[DFT-PBEsol] cubic nickel (Fm-3m, #225): density of states within about 0.4 eV of the Fermi level = 1.522 states/eV per atom, spin polarisation near the Fermi level = -66.33 %, largest spin moment on one atom = 0.636 μB, Drude plasma energy (mean over directions) = 7.206 eV, resistivity times mean free path, ρλ (mean over directions) = 3.906 10⁻¹⁶ Ω m² [measured: ordered moment = 0.62 μB (for Ni, neutron scattering), plasma energy = 4.88 eV (Drude fit by eye to infrared optical constants); Ni (Fm-3m): product of resistivity and mean free path = 18.3 10⁻¹⁶ Ω m² (film, 295 K, by Fuchs' model, Fuchs-Sondheimer fit of resistivity against thickness)]
[r2SCAN+SOC] K4Cl3Br (R-3m), Ba substituting for K (next to 6 Cl), under +1% of biaxial strain in the (0001) plane ({111} on the underlying cubic axes), 1 in 16 (remark: doubtful: it includes the strain energy of another functional's geometry): substitution energy = 1.15 eV
[r2SCAN+rVV10] hexagonal aluminum monoselenide (P-6m2, #187), P_Se (site 2 of 2), 1 in every 16 substituted: net spin moment of the cell = 1 μB, largest spin moment on one atom = 0.183 μB
[DFT-PBE] zirconium disulfide, Vac_S (q = 0) in a sheet, calculated in a cell of 36 atoms: net spin moment of the cell = 0.000 μB, largest spin moment on one atom = 0.000 μB
[SevenNet-0 (machine-learned potential)] monoclinic AlInN10Sc6Y2 (Pm, #6): shear modulus (Hill average) = 90.79 GPa, Young's modulus (Hill average) = 235.7 GPa, highest zone-centre vibration of the computed cell = 668.7 cm⁻¹, energy of mixing from YSc3InN5 and YSc3AlN5 in the R3m structure = 1.344 meV/atom
[DFT-r2SCAN] Co (Fm-3m), Sn substituting for Co, 1 in 27: lattice constant a = 3.551 Å, mean distance from the doped site to its 12 nearest neighbours = 2.592 Å, change in volume per atom = 3.485 %
[PBE+D3(BJ)] ZrSn2SSe5 (P3m1), Al substituting for Sn (site 2 of 2), 1 in 8: substitution energy = -0.38 eV
[DFT-PBE] Pt3S4Se2, 2D form: mean distance to the nearest neighbour = 2.431 Å, height between the outermost atoms = 2.721 Å, lattice constant a = 6.282 Å, lattice constant b = 10.89 Å, mean distance from Se to its 3 nearest neighbours = 2.518 Å, mean distance from S to its 3 nearest neighbours = 2.406 Å